Calculated properties

compound & symmetry & case & method & remark & result & experiment \\
\hline
MnFe$_3$S$_4$ & P$\bar{4}$2m, No. 111 & at the lattice parameters of MnFe$_3$Se$_4$ & rev-vdW-DF2+SOC & - & magnetic moment per atom 0.15 μB/atom & - \\
Ca3Fe2CuO8 & Pmmm & - & DFT-r2SCAN & - & volume per atom 11.3 A^3/atom & - \\
Nb$_7$Ge & Pm$\bar{3}$, No. 200 & - & MS-PBEl & - & density of states N(E) averaged over approximately E$_F$ ± 0.2 eV 0.840 states/eV per atom & - \\
Sc$_4$Se$_3$Te$_3$ & R$\bar{3}$m, No. 166 & - & mTASK & - & CBM effective mass 0.67 m_e & - \\
ZrMo$_2$O$_8$ & P$\bar{3}$m1, No. 164 & +2% axial strain in the [11$\bar{2}$0] direction & DFT-HSE06 & doubtful: the cells may differ in a second way, such as a distortion that only some of them made, so their differences needn't come from the stated change & calculated minimum direct band gap 4.390 eV & - \\
CuHg$_2$GaTe$_4$ & I$\bar{4}$, No. 82 & - & MACE-MPA-0 (machine-learned potential) & - & C44 22.62 GPa; Poisson's ratio (Voigt–Reuss–Hill average) 0.320; longitudinal sound velocity v$_l$ (polycrystalline) 2.990 km s⁻¹; transverse elastic wave velocity in the polycrystal 1.539 km s⁻¹; elastic-constant Debye temperature T$_D$ 160.7 K & - \\
CoPt$_3$Al$_2$ & P4mm, No. 99 & at the lattice parameters of CoNi$_3$Al$_2$ & DFT-r2SCAN & - & density of states N(E) averaged over approximately E$_F$ ± 0.2 eV 0.433 states/eV per atom & - \\
Mn$_3$Si$_2$Te$_6$ & P$\bar{3}$1c, No. 163 & - & DFT-PBEsol & not the ground state & density of states N(E) averaged over approximately E$_F$ ± 0.4 eV 0.573 states/eV per atom; degree of spin polarisation around E$_F$ -12.57 %; maximum atom-resolved spin moment 3.858 μ_B & ordered moment = 4.2 μB (single crystal, for Mn, 4 K, single-crystal neutron diffraction) \\